Calculated properties

Compound  Space group  Case  Functional  Remark  Mean atomic volume [Å^3/atom]  measured
AuTe2S  Cm, #8  -  rVV10  -  27.5  -
Mo3S3Se2Te  Cm  +1.5% biaxial strain in the (001) plane  GFN1-xTB (tight binding)  doubtful: it relaxed to a cell whose proportions differ from the given one's by over 8%  19.3  -
ordered Mg0.5Zn0.5Hf1.25Zr0.75  Imm2, #44  -  PET-OMat-S (machine-learned potential)  -  21.6  -
NiAg8  I4/mmm, #139  -  r2SCAN meta-GGA  -  16.5  -
Cu2SnS3  Imm2, #44  -  PET-OMAD-S (machine-learned potential)  -  19.5  Cu2SnS3 (Cc): volume = 20.11 Å³/atom (diffraction)
PdGaSn  F-43m, #216  -  AM05  -  19.7  -
CuGa3As2Se2  P-4m2  -  OFR2  -  21.9  -
Ga4BP4Sb  R3m  -  HSE12s  -  20.1  -
MgCdGe2Bi3As  P1, #1  -  DFT (PBEsol)  -  31.3  -
ZrTaW2Ge2  P4mm, #99  -  r²SCAN-L  -  17.1  -
Ca3MgF8  Immm, #71  -  TM  -  14.5  -
Ca4CuZn  P4/mmm  -  PET-OMat-S (machine-learned potential)  -  29.4  -
ordered Zn0.75Cd0.25Sn2  Pm-3m, #221  -  HISS  -  25.8  -
ZrNbSe2Te2  P2/m  -  r²SCAN+D3(BJ)  -  26.0  -
RbMg4P2Bi  R-3m  -  PET-MAD-S 1.6 (machine-learned potential)  -  27.2  -
BaCaAg2P2  P-3m1  -  r2SCAN meta-GGA  -  23.3  -